DFT-r2SCAN gives Ti₂Mo (space group I4/mmm) a formation energy of 0.0 eV per atom.
r2SCAN, harmonic predicts that HfTaN₃ (space group Pnma) has a lowest Γ-point optical phonon frequency (r2SCAN, negative if imaginary) of 83 1/cm, a frequency of the top phonon branch at Γ at the r2SCAN level, ignoring LO-TO splitting of 778 1/cm, a min. cell-doubling phonon freq. (r2SCAN, imaginary as negative) of 61 1/cm, a frequency of the leading phonon instability in r²SCAN (negative, 0 if no mode is unstable) of 0 1/cm, a maximum phonon wavenumber at the r2SCAN level of 778 1/cm and a phonon DOS centroid (r2SCAN) of 394 1/cm.
DFT-HSE06 gives Ag3ScCl6 (space group R-3) a theoretical minimum direct energy gap of 4.35 eV.
DFT-HSE06 predicts that cubic SrTiO3 (space group Pm-3m) has an ε∞ of 5.07, a lowest optical phonon frequency ω_opt(Γ) of -107 1/cm and an ω_max(Γ) with LO–TO splitting of 782 1/cm. Experimentally, SrTiO3 (Pm-3m) has an electronic permittivity of 5.2 (perovskite).
r2SCAN+rVV10 predicts that rock-salt lead polonide has a theoretical Eg of 0.6 eV.
DFT-HSE06 predicts that Sr₃Cu₂Sc₂O₅S₂ (space group I4/mmm) has a theoretical minimum direct energy gap of 3.19 eV. As measured, Sr3Cu2Sc2O5S2 (I4/mmm) has a band gap of 3.3 eV (polycrystal, 295 K, diffuse reflectance).
r2SCANh gives Na₁₅Ba₁₂MoAs₁₆ (space group P1) a formation energy of -0.9 eV per atom.
RPBE gives the (111) surface of IrSn2 (space group Fm-3m) (remark: on (111), nearest to Ir) an activation barrier Ea for dissociating gaseous H₂ on the surface, calculated with the RPBE functional of 0.78 eV and a H₂ dissociation TS energy (RPBE) of 0.78 eV.
DFT-PBEsol gives Zr₅C₃N₂ (space group R3̄m) a net spin moment of 0.0 μ_B/atom.
DFT-r2SCAN predicts that Er2Au (space group Pnma) has a bulk modulus of 73 GPa.
DFT-r2SCAN gives Ba₂Cu₂ThTe₅ (space group C2/m) a volume of 32 A^3/atom.
DFT-r2SCAN gives Bi3Pt3O11 (space group Pn-3) a net spin moment of 0.0 μ_B/atom.
r2SCAN+rVV10 predicts that Mg₂HgZn₂Se₅ (space group C2) has a formation energy of -0.9 eV per atom.
r2SCAN, against HSE06's band edges predicts that P at an interstitial site in Lu₂O₂(O₂) (space group C2/m) has a donor ionization energy ΔED from the conduction band edge of 3.74 eV, an acceptor level above the VBM of 2.18 eV and a min(ET − EV, EC − ET) for the deepest defect level of 2.64 eV.
DFT-r2SCAN predicts that a (0 1 0)-oriented surface of K₂SiN₂ (space group Ibam) has a surface energy σ of 0.4 J m-2.
the study of a defect in HSE06 (with r2SCAN's lattice and size correction) predicts that Nb on Ga's site in Ga27As26N (space group P1) has a donor ionisation energy EC − ED calculated with HSE06 of 0.79 eV and a deepest defect level from the nearest band edge (HSE06) of 0.26 eV.
the study of a defect (r2SCAN, against HSE06's band edges) predicts that Mn on In's site in bixbyite In2O3 (space group Ia-3) has a formation energy of the defect with the Fermi level at mid-gap, under growth conditions that favour it of -0.42 eV.
DFT-r2SCAN predicts that zinc cyanamide (ZnCN₂) (space group R3̄m) has a density ρ of 4.13 g/cm3, an energy above the lowest-energy combination of other phases of 52 meV per atom and an E_coh of 4.76 eV per atom.
r2SCAN, against HSE06's band edges gives interstitial Zn in In4GeS4 (space group Pa-3) a donor ionization energy ΔED from the conduction band edge of 0.09 eV and a min(ET − EV, EC − ET) for the deepest defect level of 0.09 eV.
DFT-r2SCAN gives Ti₁₀GeSb₆ (space group P3̄1m) a formation energy of -0.6 eV per atom.
DFT-r2SCAN gives O at an interstitial site in Co₈Ga (space group I4/mmm) a binding energy of a single interstitial O atom of 0.21 eV, a relaxation volume Ω_rel of an interstitial oxygen atom of 11.3 Å³ and a Δμ_tot of the cell upon incorporation of a single O atom of 0.80 μB.
DFT-r2SCAN predicts that YPt2B (space group P6222) has a G of 55 GPa and a Young's modulus of 149 GPa.
DD-r2SCANH with spin-orbit coupling gives MoSBr (space group F-43m) an excess of the smallest direct bandgap over the fundamental bandgap at the DD-r2SCANH level of 0.02 eV.
DFT-HSE06 predicts that bismuth oxytelluride (Bi₂O₂Te) (space group I4/mmm) has a theoretical minimum direct energy gap of 1.71 eV, a theoretical band-gap energy (incl. SOC) of 0.06 eV, a density ρ of 9.56 g/cm3 and an energy above the lowest-energy combination of other phases of 9 meV per atom.
r2SCAN+U gives Ba2VO4 (space group P21/c) (remark: the magnetic order is undecided) a highest magnetic moment on any atom of 0.69 μB, a magnetization of 0.10 T and a min(E_non-FM) − EFM of 0.0 meV per magnetic atom.
r2SCAN+rVV10 predicts that LiCu₃TiSe₄ (space group P4̄3m) has a density ρ of 5.11 g/cm3, an energy above the lowest-energy combination of other phases of -31 meV per atom and an E_coh of 4.11 eV per atom.
DFT-HSE06 gives Cu₂ZnSiTeS₃ (space group Cm) a theoretical minimum direct energy gap of 1.93 eV, a density ρ of 4.56 g/cm3 and an energy above the lowest-energy combination of other phases of 46 meV per atom.
DFT-r2SCAN predicts that Ti₄In₃ (space group P6₃/m) has a highest magnetic moment on any atom of 1.04 μB, a magnetization of 0.00 T and an absolute spin polarisation at the Fermi level of 0.00 %.
DFT-r2SCAN predicts that SmPtGa₃ (space group I4̄m2) has a formation energy of -0.8 eV per atom.
DFT-r2SCAN gives Be at an interstitial site in Zr₅Al₃N (space group P6₃/mcm) (remark: in a cell of 18 atoms) a binding energy of a single interstitial Be atom of -1.28 eV and a relaxation volume Ω_rel of an interstitial beryllium atom of 8.8 Å³.
DFT-r2SCAN predicts that a (1 0 0)-oriented surface of Zn₁₆Be₁₆OTe₃₁ (space group Imm2) has a surface energy σ of 0.4 J m-2.
r2SCAN+D4 predicts that β-GaS (space group P63/mmc) has a theoretical minimum direct energy gap of 2.23 eV. In experiments on GaS (P63/mmc), the smallest direct gap is 3.05 eV.